Pb<sub>2</sub>SSe in R-3m, No. 166, chlorine dopant on a sulfur site (Cl<sub>S</sub>), 1 of 7 replaced by WC → computed largest gap near E<sub>F</sub> 0.361 eV, computed electronic gap between occupied and empty levels 0.000 eV [observed: undoped PbS0.5Se0.5 (alloy, Fm-3m): band gap 0.33 eV (300 K)]
monoclinic ZrO2 in P21/c, neutral Zr vacancy, 24-atom cell by DFT-PBE (remark: doubtful: the moment doesn't fit the electron count, so bands are partly filled on this k-mesh) → computed largest gap near E<sub>F</sub> 3.174 eV, computed electronic gap between occupied and empty levels 0.000 eV [observed: undoped ZrO2 (P21/c): band gap 5.5 eV]